[LDA] Co2Cu3 in R-3m, -3% biaxial strain in the (0001) plane: density of states within about 0.2 eV of the Fermi level = 0.954 states/eV per atom, spin polarisation near the Fermi level = -50.49 %, largest spin moment on one atom = 1.289 μB
[r2SCAN] TiTaNbSi6 in #3: density of states within about 0.2 eV of the Fermi level = 0.239 states/eV per atom
[vdW-DF-cx] Li4CaZnSn2 in #166, on the lattice of Li4CaCdSn2: density of states within about 0.2 eV of the Fermi level = 0.300 states/eV per atom
[WC] Nb3MoN4 in Pmm2, +4.5% uniaxial strain along [010]: density of states within about 0.2 eV of the Fermi level = 0.315 states/eV per atom
[PBEsol] RuO2 in P42/mnm, -2.4% biaxial strain in the (001) plane: density of states within about 0.2 eV of the Fermi level = 0.517 states/eV per atom, energy relative to the unstrained cell = 16.80 meV/atom, mean in-plane stress, positive in tension = -11.28 GPa
[PBEsol] Sb2GaAs3 in #156: density of states within about 0.2 eV of the Fermi level = 0.227 states/eV per atom
[PBE] LaRu2P2 in #139: density of states within about 0.2 eV of the Fermi level = 0.533 states/eV per atom, Drude plasma energy (mean over directions) = 4.273 eV, Drude plasma energy (in the basal plane) = 3.682 eV, Drude plasma energy (along c) = 5.259 eV, resistivity times mean free path, ρλ (mean over directions) = 13.85 10⁻¹⁶ Ω m², resistivity times mean free path, ρλ (in the basal plane) = 19.62 10⁻¹⁶ Ω m²
[PW91] CrAu4 in #87: density of states within about 0.2 eV of the Fermi level = 0.487 states/eV per atom, spin polarisation near the Fermi level = 27.26 %, largest spin moment on one atom = 3.347 μB; vs expt.: ordered moment = 3.2 μB (Au4X structure, for Cr, literature magnetic measurement)
[PBE] VMn in #221, +3.6% shear strain between [001] and [110] (remark: doubtful): density of states within about 0.2 eV of the Fermi level = 0.364 states/eV per atom
[revPBE] TiNbCo4 in #216 (remark: doubtful: the cell isn't fully relaxed): density of states within about 0.2 eV of the Fermi level = 1.441 states/eV per atom, spin polarisation near the Fermi level = -20.58 %, largest spin moment on one atom = 0.501 μB
[rSCAN] CaZrPd2Pb in Cmmm: density of states within about 0.2 eV of the Fermi level = 0.478 states/eV per atom
[PBE] Ru2Nb3N5 in #166, at 12 GPa: density of states within about 0.2 eV of the Fermi level = 0.361 states/eV per atom
[vdW-DF-cx] TiVSi4 in Amm2, +1.2% biaxial strain in the (010) plane (remark: doubtful: the k-mesh, or the interpolation on it, may be too coarse): density of states within about 0.2 eV of the Fermi level = 0.498 states/eV per atom
[rev-vdW-DF2] TaPbSe2 in #187: density of states within about 0.2 eV of the Fermi level = 0.423 states/eV per atom, mean Fermi velocity = 5.248 10⁵ m/s
[LDA] AgNi2Sn in #25: density of states within about 0.2 eV of the Fermi level = 0.591 states/eV per atom
[vdW-DF-cx] fluorite-type PtGa2 in #225, +1.6% biaxial strain in the (001) plane: density of states within about 0.2 eV of the Fermi level = 0.421 states/eV per atom, mean Fermi velocity = 9.792 10⁵ m/s, energy relative to the unstrained cell = 2.226 meV/atom, mean in-plane stress, positive in tension = 1.525 GPa
[r2SCAN+rVV10] SiSbI in #156: density of states within about 0.2 eV of the Fermi level = 0.406 states/eV per atom, mean Fermi velocity = 5.805 10⁵ m/s
[PBEsol] GdLaPt4 in #216 (remark: doubtful): density of states within about 0.2 eV of the Fermi level = 0.390 states/eV per atom, spin polarisation near the Fermi level = -13.42 %
[PBE] Ti3C2 in #160, +3% biaxial strain in the (0001) plane: density of states within about 0.2 eV of the Fermi level = 0.454 states/eV per atom, energy relative to the unstrained cell = 27.18 meV/atom, mean in-plane stress, positive in tension = 11.56 GPa
[r2SCAN+rVV10] MnFePt2 in #119: density of states within about 0.2 eV of the Fermi level = 0.485 states/eV per atom, mean Fermi velocity = 4.461 10⁵ m/s, spin polarisation near the Fermi level = 40.95 %, largest spin moment on one atom = 3.923 μB
[WC] TaMoTe4, nanosheet: density of states within about 0.2 eV of the Fermi level = 0.727 states/eV per atom
[LDA] Ca2TaSnO6 in #123, at 5 GPa: density of states within about 0.2 eV of the Fermi level = 0.398 states/eV per atom
[PBE+D3(BJ)] GeO2 in #225 (remark: doubtful): density of states within about 0.2 eV of the Fermi level = 0.033 states/eV per atom
[PBEsol] Tl3CeF6 in #225 (remark: doubtful): density of states within about 0.2 eV of the Fermi level = 0.477 states/eV per atom, spin polarisation near the Fermi level = 60.80 %
[LDA] cubic sodium tungsten bronze (NaWO3) (remark: doubtful): density of states within about 0.2 eV of the Fermi level = 0.195 states/eV per atom
[PBEsol] AlBNSb in #8, -1.5% uniaxial strain along [010]: density of states within about 0.2 eV of the Fermi level = 0.301 states/eV per atom
[PBEsol] HfNb2N3 in #164, on the lattice of TiNb2N3: density of states within about 0.2 eV of the Fermi level = 0.404 states/eV per atom
[revTPSS] Sc3CoBC3 in #8, +1.5% uniaxial strain along [100]: density of states within about 0.2 eV of the Fermi level = 0.397 states/eV per atom
[r2SCAN] Ti2MnIr in P4/mmm (remark: doubtful): density of states within about 0.2 eV of the Fermi level = 0.172 states/eV per atom
[PBEsol] CoNiSi4 in P4/mmm: density of states within about 0.2 eV of the Fermi level = 0.187 states/eV per atom
[r2SCAN] Sr2Tl2NP in Pmmm, at 1 GPa: density of states within about 0.2 eV of the Fermi level = 0.461 states/eV per atom
[PBEsol] HfSnSe4 in R-3m: density of states within about 0.2 eV of the Fermi level = 0.374 states/eV per atom